Calculated properties

Crystal; Space group; Case; Method; Remark; Result; experimental value
Y₂AlSi; Amm2; -; DFT-PBEsol; -; lowest zone-center optical phonon frequency (negative if imaginary) 133.3 cm-1; -
Mo₂PtS₆; P3̄m1; constrained to the Zr₂PtS₆ lattice; DFT-HSE06; -; calculated bandgap 0.00 eV; -
NaH₃NBr; P2₁; -; DFT-r2SCAN; -; me* 0.42 m₀; -
Ta2PtNiCu2Al2; P-4m2; -; WC; -; density of states N(E) averaged over approximately EF ± 0.2 eV 0.454 states/eV per atom; -
Mn₂CoGe; P4/mmm; -1.5% isotropic strain within the (001) plane; DFT (LDA); -; "density of states N(E) averaged over approximately EF ± 0.2 eV 0.878 states/eV per atom; ⟨vF⟩ 2.206 10⁵ m/s; spin polarisation near the Fermi level -18.70 %; maximum site-projected spin moment 2.434 μB"; -
Zr₄AlN₅; R3̄m; constrained to the Zr₄CrN₅ lattice; DFT-r2SCAN; -; density of states N(E) averaged over approximately EF ± 0.2 eV 0.215 states/eV per atom; -
CoPt; Pnma; -; DFT-r2SCAN; -; net magnetic moment μ 1.22 Bohr magnetons per atom; CoPt (P4/mmm): saturation moment per atom 1.2 μB (magnetization)
MnCoGe; P6̄2m; -; DFT-r2SCAN; doubtful: it relaxed to a cell whose proportions differ from the given one's by over 8%; "density of states N(E) averaged over approximately EF ± 0.2 eV 0.260 states/eV per atom; spin polarisation near the Fermi level 38.75 %; shear modulus (VRH average) 57.58 GPa; Hill-averaged Young's modulus 151.9 GPa; elastic stiffness constant C11 228.2 GPa; elastic stiffness constant C12 92.73 GPa"; -
SrBa₂Te₃; P3̄m1; -; DFT-r2SCAN; -; hole conductivity effective mass (directional harmonic mean) 0.414 m₀; -
MgCu₂F₁₂; P4̄m2; -; PBE0; -; calculated bandgap 2.33 eV; -
Na₃Ba₃Sb₂Bi; P6̄2m; under 3 GPa; vdW-DF3-opt2; -; hole conductivity effective mass (directional harmonic mean) 0.216 m₀; -
wolframite-type ScTaO₄; -; -; DFT-HSE06; -; "a 4.808 angstrom; lattice parameter b 5.693 angstrom; c-axis length 5.116 angstrom; crystal density 6.877 g/cm^3; mean nearest-neighbour distance 1.953 angstrom"; -
NbNi₇; P6̄m2; -; DFT (LDA); -; volume 10.8 Å3/atom; -
MnCr₂O₈; P3̄; moments aligned ↑↑↓; DFT (LDA); -; "maximum site-projected spin moment 2.182 μB; E − E(FM start) 4.002 meV per Mn atom"; -
Sc2Re2BC2; P1; -; DFT-r2SCAN; -; "crystal density 9.036 g/cm^3; mean nearest-neighbour distance 2.097 angstrom; a 5.881 angstrom; lattice parameter b 6.287 angstrom; c-axis length 6.331 angstrom; average distance from the Re site to its 4 nearest neighbors 2.066 angstrom"; -
SbNiO3; Pnma; -; OFR2; not the ground state; net magnetic moment μ 0.36 Bohr magnetons per atom; -
WMo₈; I4/mmm; -; DFT-PBEsol; -; "density of states N(E) averaged over approximately EF ± 0.2 eV 0.607 states/eV per atom; shear modulus (VRH average) 130.9 GPa; Hill-averaged Young's modulus 340.7 GPa; elastic stiffness constant C11 504.9 GPa; elastic stiffness constant C12 172.1 GPa; elastic stiffness constant C13 178.0 GPa"; -
Ni₆PdCo; P4/mmm; -; DFT-PBEsol; doubtful; density of states N(E) averaged over approximately EF ± 0.2 eV 1.344 states/eV per atom; -
MgHg3Te4; Amm2; -; DFT-r2SCAN; -; E_form -0.40 eV atom⁻¹; -
AgCd2AlSe4; Cm; -1.5% uniaxial strain along [100]; DFT-HSE06; -; "calculated smallest direct gap 1.262 eV; E(ε) − E(0) 0.933 meV atom⁻¹; uniaxial stress (tension positive) -0.699 GPa"; -
In₇GaP₂As₆; Pmm2; -; DFT-r2SCAN; -; longest As bond length in the first coordination shell 2.661 angstrom; -
Hf₂NbSe₂Te₄; P3m1; ε_biax = +4.5% in the (0001) plane, all other strains zero; HSE06+D3(BJ); -; density of states N(E) averaged over approximately EF ± 0.2 eV 0.220 states/eV per atom; -
Sn₆N₆TeS₂; P3̄1m; -; mBEEF; -; density of states N(E) averaged over approximately EF ± 0.4 eV 0.213 states/eV per atom; -
Co₆Ag₂FeNi; Amm2; -; DFT-PBEsol; -; net magnetic moment μ 1.30 Bohr magnetons per atom; -
Ag₂ZnCl₄; C2; -; DFT-PBEsol; -; calculated bandgap 2.08 eV; -
NbIrPb; F4̄3m; -; DFT (LDA); -; bulk modulus B0 185 GPa; -
CrIr₃; Pm3̄m; +2.25% [110]/[001] shear strain; PET-OMat-S (machine-learned potential); -; "E(ε) − E(0) 5.637 meV atom⁻¹; shearing stress 5.731 GPa"; -
Re₂Ti₂S₃Te₅; P3m1; -; DFT-HSE06; doubtful: it includes the strain energy of another functional's geometry; E_form -0.44 eV atom⁻¹; -
NaLiInSbS₄; P2/m; -; PET-OMAD-S (machine-learned potential); without LO-TO splitting; ω_max(Γ) 277 cm-1; -
C₇H₆N₂; P2₁; -; PET-OMAD-S+D3(BJ) (machine-learned potential); -; volume 8.9 Å3/atom; volume 9.55 Å³/atom (110 K, diffraction)
NaBiTi₂O₆; R3; -; PBEsol+U; -; calculated smallest direct gap 2.839 eV; Bi0.5Na0.5TiO3 (rhombohedral perovskite, R3c): band gap 3.07 eV (powder, UV-vis absorption)
LuTi₂Ir₂; I4/mmm; -; DFT-PBEsol; -; E_form -0.75 eV atom⁻¹; -